* V2NiSi [P4/mmm]: r2SCAN lattice constant a 3.490 Å, unit cell dimension c 3.948 Å, ρ_calc 6.517 g cm⁻³, average nearest-neighbor distance 2.468 Å
* Ti2NbSi2 [P4/mbm]: r2SCAN lattice constant a 6.702 Å, unit cell dimension c 3.416 Å, ρ_calc 5.299 g cm⁻³, average nearest-neighbor distance 2.506 Å, mean interatomic distance between niobium and its 4 nearest neighbouring atoms 2.646 Å
* β-HgS: PBEsol lattice constant a 5.889 Å, ρ_calc 7.566 g cm⁻³, average nearest-neighbor distance 2.550 Å, shortest Hg nearest-neighbour distance 2.550 Å, longest Hg–neighbour distance in the first coordination sphere 2.550 Å [experimental value: a = 5.85 Å (cF8), density = 7.73 g/cm³ (β (black), powder)]
* Mg2Al2S3Te2 [P-3m1], at 4.5 GPa: HSE06+D3 lattice constant a 3.830 Å, unit cell dimension c 15.39 Å, ρ_calc 3.857 g cm⁻³, average nearest-neighbor distance 2.379 Å, shortest Te nearest-neighbour distance 2.576 Å, longest Te–neighbour distance in the first coordination sphere 2.576 Å
* KAlS2 [I-4m2]: r2SCAN lattice constant a 3.661 Å, unit cell dimension c 13.49 Å, ρ_calc 2.391 g cm⁻³, average nearest-neighbor distance 2.528 Å
* GaCl2Br [C2/m]: r2SCAN+D3(BJ) lattice constant a 11.95 Å, unit cell dimension c 7.156 Å, ρ_calc 2.998 g cm⁻³, average nearest-neighbor distance 2.201 Å, lattice angle β of the conventional cell 125.0 °, shortest Br nearest-neighbour distance 2.265 Å
* Ba2Zn4Bi3P [C222], +1.5% biaxial strain in the (001) plane: r2SCAN lattice constant a 7.269 Å, unit-cell parameter b 10.66 Å, unit cell dimension c 6.934 Å, ρ_calc 7.377 g cm⁻³, average nearest-neighbor distance 2.866 Å, shortest P nearest-neighbour distance 2.601 Å
* BaZnTe2O7 [Ama2], at a pressure of 7.5 GPa: r2SCAN lattice constant a 5.511 Å, unit-cell parameter b 14.56 Å, unit cell dimension c 7.208 Å, ρ_calc 6.543 g cm⁻³, average nearest-neighbor distance 1.970 Å, shortest Ba nearest-neighbour distance 2.710 Å [experimental value: BaZnTe2O7 (Ama2): a = 5.55, b = 15.316, c = 7.31 Å (296 K, diffraction, on the paper's own axes)]
* rock-salt BaO, at a pressure of 2 GPa: r2SCAN lattice constant a 5.497 Å, ρ_calc 6.132 g cm⁻³, average nearest-neighbor distance 2.748 Å, shortest O nearest-neighbour distance 2.748 Å, longest O–neighbour distance in the first coordination sphere 2.748 Å, ΔV/V -2.450 % [experimental value: BaO (Fm-3m) at ambient pressure: a = 5.52 Å (powder, X-ray diffraction); BaO (rock salt, Fm-3m) at ambient pressure: density = 5.992 g/cm³ (298 K, X-ray density)]
* V2W [C2/m]: PBEsol lattice constant a 4.368 Å, unit-cell parameter b 3.044 Å, unit cell dimension c 6.643 Å, ρ_calc 11.37 g cm⁻³, average nearest-neighbor distance 2.541 Å, mean interatomic distance between tungsten and its 14 nearest neighbouring atoms 2.824 Å
* ScNi4Au [F-43m], +2.4% uniaxial strain parallel to [111]: r2SCAN lattice constant a 6.781 Å, ρ_calc 10.16 g cm⁻³, average nearest-neighbor distance 2.514 Å, shortest Au nearest-neighbour distance 2.786 Å, longest Au–neighbour distance in the first coordination sphere 2.982 Å, average transverse strain -0.641 % [experimental value: unstrained ScNi4Au (MgSnCu4 type, F-43m): a = 6.828 Å (X-ray powder diffraction)]
* VPd7 [I4/mmm], +1% uniaxial strain parallel to [110]: r2SCAN lattice constant a 3.925 Å, unit cell dimension c 15.23 Å, ρ_calc 11.27 g cm⁻³, average nearest-neighbor distance 2.692 Å, shortest V nearest-neighbour distance 2.669 Å, longest V–neighbour distance in the first coordination sphere 2.789 Å
* GaAl2As3 [I-4m2], +1.2% equibiaxial strain in (110): r2SCAN lattice constant a 4.018 Å, unit cell dimension c 17.20 Å, ρ_calc 4.170 g cm⁻³, average nearest-neighbor distance 2.466 Å, shortest Ga nearest-neighbour distance 2.470 Å, longest Ga–neighbour distance in the first coordination sphere 2.470 Å
* Ca2GeP2 [Cmc21]: r2SCAN lattice constant a 3.815 Å, unit-cell parameter b 19.00 Å, unit cell dimension c 6.204 Å, ρ_calc 3.171 g cm⁻³, average nearest-neighbor distance 2.593 Å, mean interatomic distance between germanium and its 3 nearest neighbouring atoms 2.418 Å
* SrCu2O3 [Pmmn]: PBEsol lattice constant a 3.918 Å, unit-cell parameter b 11.40 Å, unit cell dimension c 3.494 Å, ρ_calc 5.589 g cm⁻³, average nearest-neighbor distance 2.002 Å, mean interatomic distance between strontium and its 8 nearest neighbouring atoms 2.618 Å
* YScS2 [Cm]: r2SCAN lattice constant a 6.456 Å, unit-cell parameter b 3.726 Å, unit cell dimension c 6.877 Å, ρ_calc 4.185 g cm⁻³, average nearest-neighbor distance 2.631 Å, mean interatomic distance between sulfur and its 6 nearest neighbouring atoms 2.705 Å